DFT results

Task: estimate the GGA-PBEsol result for cesium hexafluoroosmate(V) (R-3m, No. 166).
Answer: maximum local spin moment 2.074 μB

Q: What does PBEsol+U give for the (010) facet of Li2UBr6 (C2/m, No. 12) (11.7 Å slab)?
A: The maximum local spin moment is 2.076 μB.

Q: What does HISS give for the (10-10) facet of MnPdS2 (R-3m, No. 166) (4.5 Å slab)?
A: The maximum local spin moment is 4.083 μB.

Task: estimate the r²SCAN result for Li2CoSnS4 (Pc, No. 7).
Answer: maximum local spin moment 2.418 μB

Task: estimate the r²SCAN result for CoIn2Te4 (C2, No. 5).
Answer: maximum local spin moment 2.330 μB

Q: What does GGA-PBEsol give for the (010) facet of PbCuF4 (C2/m, No. 12) (11.5 Å slab)?
A: The maximum local spin moment is 0.692 μB.

Task: estimate the HSE06+D3(BJ) result for W2V2S5Se3 (P3m1).
Answer: maximum local spin moment 1.196 μB

Task: estimate the GGA-PBEsol result for a neutral N vacancy defect (Vac_N) (next to 1 B) in Ga2BN3 (Imm2, No. 44) (calculated in a cell of 30 atoms).
Answer: maximum local spin moment 0.195 μB

Task: estimate the HSE result for the (100) facet of Ni2Ge3O8 (C2/m, No. 12) (4.7 Å slab).
Answer: maximum local spin moment 1.652 μB

Task: estimate the HISS result for the (10-10) facet of cesium manganese bromide (P63/mmc, No. 194) (6.5 Å slab) (remark: not the ground state).
Answer: maximum local spin moment 4.687 μB

Q: What does HISS give for BaMnP2Se8 (P-3, No. 147)?
A: The maximum local spin moment is 3.996 μB.

Q: What does rMS-RPBEl give for BaSr2Fe2SnO9 (P-3m1, No. 164)?
A: The maximum local spin moment is 3.359 μB.

Q: What does r²SCAN give for the (11-20) surface of CrN2 (P-6m2) (5.4 Å film) (remark: doubtful)?
A: The maximum local spin moment is 2.534 μB.

Task: estimate the DD-RSH-CAM result for a Mo atom occupying a Ta lattice site (Mo_Ta) in Mg2TaN3 (C2/m, No. 12) (1 out of 6) (remark: doubtful: differences from other cells or methods may come from unequal k-meshes, smearings or other settings).
Answer: maximum local spin moment 0.576 μB

Q: What does HSE give for the (100) surface of GdInO3 (Pnma) (8.8 Å film)?
A: The maximum local spin moment is 6.926 μB.

Task: estimate the GGA-PBEsol result for the (11-20) surface of ZnMoF6 (R-3) (13.0 Å film).
Answer: maximum local spin moment 1.405 μB

Q: What does GGA-PBEsol give for wurtz-stannite Cu2MnSiS4?
A: The maximum local spin moment is 4.045 μB.
As measured, Cu2MnSiS4 (Pmn21) has an ordered moment of 4.1 μB (for Mn, 2 K, neutron powder diffraction).

Q: What does HISS give for the (110) surface of SrLaCoH6 (F-43m) (5.1 Å film)?
A: The maximum local spin moment is 0.862 μB.

Task: estimate the GGA-PBEsol result for CaCrF5 (C2/c).
Answer: maximum local spin moment 2.316 μB

Q: What does HSE give for BaSrRu2O6 (I-42m, No. 121)?
A: The maximum local spin moment is 1.251 μB.

Task: estimate the r2SCAN+rVV10 result for the (100) facet of Mg4NiO5 (C2/m, No. 12) (12.8 Å slab).
Answer: maximum local spin moment 1.665 μB

Task: estimate the rVV10 result for a 2D sheet of Mn2NiO8 (P-3, No. 147) (number of layers: 3).
Answer: maximum local spin moment 1.299 μB

Q: What does vdW-DF-cx give for Rb2RhCo2S4 (Fmmm, No. 69)?
A: The maximum local spin moment is 1.053 μB.

Task: estimate the optB88-vdW result for VRu2Si (P4/mmm, No. 123).
Answer: maximum local spin moment 0.773 μB